{"formula": "SiGe3S8", "sg": "C2", "xc": "LAK", "average electron effective mass [m_0]": 0.66}
{"formula": "LaCa2CP", "sg": "P4mm", "xc": "LAK", "remark": "doubtful: the gap is so narrow that the bands may be crossed or inverted", "calculated lowest direct band-gap energy E_dir [eV]": 0.827}
{"formula": "SnSiO4", "sg": "Pc", "xc": "LDA", "ΘD (elastic) [K]": 339.2}
{"formula": "magnesium zinc oxide (Mg2ZnO3)", "sg": "P-3m1", "case": "-1.6% biaxial strain in the (0001) plane", "xc": "PBEsol", "remark": "without LO-TO splitting", "highest optical phonon frequency at Γ [cm-1]": 633}
{"formula": "BaTeF6", "sg": "Fdd2", "case": "+1% uniaxial strain along [010]", "xc": "r2SCAN", "maximum distance from Ba to its first-shell neighbors [Å]": 3.106, "mean transverse normal strain [%]": -0.223}
{"formula": "palladium gold tin antimonide (PdAuSn4Sb4)", "sg": "C222", "case": "+1.2% uniaxial strain along [010]", "xc": "PBEsol", "uniaxial normal stress (compression negative) [GPa]": 0.863}
{"formula": "β-Ag2Te", "sg": "P21/c", "observed": "a = 8.162, b = 4.467, c = 8.973 Å (monoclinic beta phase, P21/c setting, on the paper's own axes), density 8.4 g/cm³ (hessite, calculated from X-ray cell)", "xc": "PBEsol", "unit cell dimension a [Å]": 7.832, "unit-cell parameter b [Å]": 4.405, "cell length c [Å]": 8.984, "mass density [g/cc]": 8.710, "average nearest-neighbor distance [Å]": 2.823, "conventional unit cell angle β [°]": 122.4}
{"formula": "potassium lanthanum platinum antimonide (KLaPt2Sb2)", "sg": "Pmm2", "case": "-0.5% biaxial strain in the (001) plane", "xc": "PET-OMat-S (machine-learned potential)", "E_strain [meV atom⁻¹]": 0.202, "mean in-plane stress σ∥ (positive = tensile) [GPa]": -0.237}
{"formula": "α-quartz SiO2", "case": "+2.4% biaxial strain in the (0001) plane", "observed": "unstrained SiO2 (P3121): volume 12.62 Å³/atom (diffraction)", "xc": "PW91", "mean atomic volume [Å3/atom]": 13.3}
{"formula": "FeP", "sg": "Pnma", "case": "on the lattice of FeAs", "xc": "LDA", "remark": "doubtful: the average over energy may be far from the value at the Fermi level itself, and can even change the other way", "DOS near EF (about ±0.4 eV) [states/eV per atom]": 0.587}
{"formula": "HfTi2MoN4", "sg": "P3m1", "case": "at 6 GPa", "xc": "PBE", "calculated band gap [eV]": 0.00}
{"formula": "Pb7S4Se3", "sg": "R-3m", "case": "-3% uniaxial strain along [11-20]", "xc": "PBEsol", "cell length c [Å]": 73.44, "mass density [g/cc]": 8.139, "average nearest-neighbor distance [Å]": 2.962, "d_min(S–first shell) [Å]": 2.936, "maximum distance from S to its first-shell neighbors [Å]": 2.966, "mean transverse normal strain [%]": 0.981}
{"formula": "rock-salt InN", "observed": "InN (P63mc): Debye temperature 660 K (calorimetric, fit over narrow temperature range, heat capacity Debye fit)", "xc": "rev-vdW-DF2", "vt (polycrystal) [km/s]": 3.472, "ΘD (elastic) [K]": 486.7}
{"formula": "intermetallic CuFe", "sg": "P-6m2", "case": "on the lattice of NiFe", "xc": "PBEsol", "average nearest-neighbor distance [Å]": 2.473, "average of the 12 shortest interatomic distances from the Cu site [Å]": 2.477}
{"formula": "lead tin oxide (Pb2SnO3)", "sg": "P21/m", "case": "-1.2% uniaxial strain along [100]", "xc": "rev-vdW-DF2", "hole effective mass (harmonic mean over directions) [m_0]": 1.288, "E_strain [meV atom⁻¹]": 0.361, "uniaxial normal stress (compression negative) [GPa]": -0.236}
{"formula": "rutile ZnF2", "sg": "P42/mnm", "case": "-3% uniaxial strain along [001]", "xc": "r2SCAN", "average electron effective mass [m_0]": 0.45}
{"formula": "Hf4NbN5", "sg": "I4/mmm", "case": "+4.5% biaxial strain in the (001) plane", "xc": "PBEsol", "DOS near EF (about ±0.2 eV) [states/eV per atom]": 0.379, "E_strain [meV atom⁻¹]": 85.08, "mean in-plane stress σ∥ (positive = tensile) [GPa]": 24.17}
{"formula": "niobium zirconium tin oxide (NbZr2SnO8)", "sg": "Amm2", "xc": "MACE-MPA-0 (machine-learned potential)", "lowest Γ-point phonon frequency excluding acoustic modes (imaginary reported as negative) [cm-1]": -75.79}
{"formula": "intermetallic HfNi12Ga3", "sg": "P4/mmm", "xc": "LDA", "remark": "doubtful", "DOS near EF (about ±0.4 eV) [states/eV per atom]": 0.761, "electron spin polarization in an energy window around EF [%]": -11.74}
{"formula": "lead tin oxide (PbSn2O3)", "sg": "P4/nmm", "case": "-0.75% uniaxial strain along [001]", "xc": "rev-vdW-DF2", "unit cell dimension a [Å]": 3.902, "cell length c [Å]": 14.76, "mass density [g/cc]": 7.282, "average nearest-neighbor distance [Å]": 2.267, "d_min(O–first shell) [Å]": 2.257, "maximum distance from O to its first-shell neighbors [Å]": 2.314}
{"formula": "nickel iron oxide (NiFeO3)", "sg": "R32", "xc": "PBE", "DOS near EF (about ±0.2 eV) [states/eV per atom]": 0.661, "maximum site-projected spin moment [Bohr magnetons]": 2.068}
{"formula": "SbAsV2O8", "sg": "P1", "xc": "HSEsol", "calculated band gap [eV]": 2.17}
{"formula": "gold iodide (AuI)", "sg": "P42/ncm", "xc": "PBE+D3", "hole effective mass (harmonic mean over directions) [m_0]": 0.560}
{"formula": "Ba2SbVO6", "sg": "P4/mmm", "case": "spins alternating (110) planes", "xc": "PBE", "remark": "doubtful: the average over energy may be far from the value at the Fermi level itself, and can even change the other way", "DOS near EF (about ±0.4 eV) [states/eV per atom]": 0.334}